DFT results

crystal & symmetry & theory & remark & result & measured \\
\hline
Ta6FeIr & Pm-3 & PET-OMat-S (machine-learned potential) & - & ν$_{H}$ 0.325; longitudinal wave velocity of the polycrystalline aggregate 4.470 km s⁻¹; transverse acoustic velocity v$_{T}$ in polycrystalline form 2.276 km s⁻¹; elastic-constant Debye temperature T$_{D}$ 295.8 K & - \\
Ti$_{6}$W$_{3}$Co$_{2}$Ni & Cmmm, No. 65 & HSE06 hybrid DFT & - & ν$_{H}$ 0.372; longitudinal wave velocity of the polycrystalline aggregate 5.221 km s⁻¹; transverse acoustic velocity v$_{T}$ in polycrystalline form 2.357 km s⁻¹; elastic-constant Debye temperature T$_{D}$ 324.6 K & - \\
CaYAuSn & F-43m & HSE03 & - & ν$_{H}$ 0.277 & - \\
Sr$_{2}$IrBiO$_{6}$ & P-1, No. 2 & DFT (PBEsol) & not the ground state & ν$_{H}$ 0.401; longitudinal wave velocity of the polycrystalline aggregate 4.562 km s⁻¹; transverse acoustic velocity v$_{T}$ in polycrystalline form 1.852 km s⁻¹; elastic-constant Debye temperature T$_{D}$ 258.5 K & - \\
L12 Pt$_{3}$Pb & - & r2SCAN meta-GGA & - & ν$_{H}$ 0.384; longitudinal wave velocity of the polycrystalline aggregate 3.657 km s⁻¹; transverse acoustic velocity v$_{T}$ in polycrystalline form 1.586 km s⁻¹; elastic-constant Debye temperature T$_{D}$ 206.9 K & - \\
Cr3Si-type Ti$_{3}$Pt & - & r2SCAN meta-GGA & - & ν$_{H}$ 0.346; longitudinal wave velocity of the polycrystalline aggregate 5.267 km s⁻¹; transverse acoustic velocity v$_{T}$ in polycrystalline form 2.553 km s⁻¹; elastic-constant Debye temperature T$_{D}$ 340.1 K & - \\
La2NiGa6 & Fm-3m & DFT (PBEsol) & - & ν$_{H}$ 0.284; longitudinal wave velocity of the polycrystalline aggregate 4.448 km s⁻¹; transverse acoustic velocity v$_{T}$ in polycrystalline form 2.441 km s⁻¹; elastic-constant Debye temperature T$_{D}$ 303.1 K & - \\
Co$_{5}$Ir$_{7}$ & Cmmm, No. 65 & DFT (PBEsol) & - & ν$_{H}$ 0.249; longitudinal wave velocity of the polycrystalline aggregate 5.537 km s⁻¹; transverse acoustic velocity v$_{T}$ in polycrystalline form 3.201 km s⁻¹; elastic-constant Debye temperature T$_{D}$ 455.1 K & - \\
V$_{2}$CoNi$_{5}$ & I4/mmm, No. 139 & DFT (PBEsol) & - & ν$_{H}$ 0.296; longitudinal wave velocity of the polycrystalline aggregate 6.722 km s⁻¹; transverse acoustic velocity v$_{T}$ in polycrystalline form 3.617 km s⁻¹; elastic-constant Debye temperature T$_{D}$ 544.8 K & - \\
Ca6TaO8 & Fm-3m & HSE06 hybrid DFT & - & ν$_{H}$ 0.230 & - \\
Cu3Au-type MgPt$_{3}$ & - & HSE06 hybrid DFT & - & ν$_{H}$ 0.304; longitudinal wave velocity of the polycrystalline aggregate 4.408 km s⁻¹; transverse acoustic velocity v$_{T}$ in polycrystalline form 2.339 km s⁻¹; elastic-constant Debye temperature T$_{D}$ 315.2 K & - \\
TiFeH & Pmma & r2SCAN meta-GGA & - & ν$_{H}$ 0.298; longitudinal wave velocity of the polycrystalline aggregate 7.160 km s⁻¹; transverse acoustic velocity v$_{T}$ in polycrystalline form 3.839 km s⁻¹; elastic-constant Debye temperature T$_{D}$ 608.3 K & - \\
Nb$_{3}$Ni & Pm-3n, No. 223 & r2SCAN meta-GGA & - & ν$_{H}$ 0.308; longitudinal wave velocity of the polycrystalline aggregate 5.944 km s⁻¹; transverse acoustic velocity v$_{T}$ in polycrystalline form 3.132 km s⁻¹; elastic-constant Debye temperature T$_{D}$ 411.3 K & - \\
HfCrRuAl & F-43m, No. 216 & r2SCAN meta-GGA & - & ν$_{H}$ 0.240; longitudinal wave velocity of the polycrystalline aggregate 5.679 km s⁻¹; transverse acoustic velocity v$_{T}$ in polycrystalline form 3.322 km s⁻¹; elastic-constant Debye temperature T$_{D}$ 440.2 K & - \\
Co$_{2}$PdPtNi$_{5}$ & Cm, No. 8 & r2SCAN meta-GGA & - & ν$_{H}$ 0.317; longitudinal wave velocity of the polycrystalline aggregate 5.429 km s⁻¹; transverse acoustic velocity v$_{T}$ in polycrystalline form 2.811 km s⁻¹; elastic-constant Debye temperature T$_{D}$ 412.1 K & - \\
B3 aluminium antimonide & - & DFT (PBEsol) & - & ν$_{H}$ 0.273; longitudinal wave velocity of the polycrystalline aggregate 4.680 km s⁻¹; transverse acoustic velocity v$_{T}$ in polycrystalline form 2.614 km s⁻¹; elastic-constant Debye temperature T$_{D}$ 280.9 K & Poisson's ratio 0.268 (isotropic average of measured elastic constants), longitudinal speed of sound 4.91 km/s, transverse speed of sound 2.84 km/s, Debye temperature 292 K \\
BaPdGa & P2$_{1}$3, No. 198 & DFT (PBEsol) & - & ν$_{H}$ 0.411; longitudinal wave velocity of the polycrystalline aggregate 3.073 km s⁻¹; transverse acoustic velocity v$_{T}$ in polycrystalline form 1.191 km s⁻¹; elastic-constant Debye temperature T$_{D}$ 135.1 K & - \\
diniobium pentoxide & C2/m, No. 12 & r2SCAN meta-GGA & - & ν$_{H}$ 0.326; longitudinal wave velocity of the polycrystalline aggregate 5.129 km s⁻¹; transverse acoustic velocity v$_{T}$ in polycrystalline form 2.605 km s⁻¹; elastic-constant Debye temperature T$_{D}$ 336.5 K & Nb2O5 (P2/m): Poisson's ratio 0.32 (polycrystal, 295 K, sonic resonance) \\
V$_{3}$Cr$_{5}$ & Im-3m, No. 229 & MACE-MPA-0 (machine-learned potential) & - & ν$_{H}$ 0.320; longitudinal wave velocity of the polycrystalline aggregate 7.325 km s⁻¹; transverse acoustic velocity v$_{T}$ in polycrystalline form 3.770 km s⁻¹; elastic-constant Debye temperature T$_{D}$ 544.1 K & - \\
Co$_{2}$PtNi$_{9}$ & P-3m1, No. 164 & r2SCAN meta-GGA & - & ν$_{H}$ 0.295; longitudinal wave velocity of the polycrystalline aggregate 5.772 km s⁻¹; transverse acoustic velocity v$_{T}$ in polycrystalline form 3.111 km s⁻¹; elastic-constant Debye temperature T$_{D}$ 463.7 K & - \\
Ti$_{3}$Fe & Pm-3n, No. 223 & MACE-MPA-0 (machine-learned potential) & - & ν$_{H}$ 0.401; longitudinal wave velocity of the polycrystalline aggregate 5.495 km s⁻¹; transverse acoustic velocity v$_{T}$ in polycrystalline form 2.233 km s⁻¹; elastic-constant Debye temperature T$_{D}$ 305.4 K & - \\
Co$_{6}$BSnPb & F-43m, No. 216 & DFT (PBEsol) & - & ν$_{H}$ 0.302; longitudinal wave velocity of the polycrystalline aggregate 5.406 km s⁻¹; transverse acoustic velocity v$_{T}$ in polycrystalline form 2.878 km s⁻¹; elastic-constant Debye temperature T$_{D}$ 420.6 K & - \\
MnSnNi$_{6}$ & Fm-3m, No. 225 & r2SCAN meta-GGA & - & ν$_{H}$ 0.296; longitudinal wave velocity of the polycrystalline aggregate 5.686 km s⁻¹; transverse acoustic velocity v$_{T}$ in polycrystalline form 3.062 km s⁻¹; elastic-constant Debye temperature T$_{D}$ 445.0 K & - \\
B2 PtAl & - & SOGGA & - & ν$_{H}$ 0.417 & - \\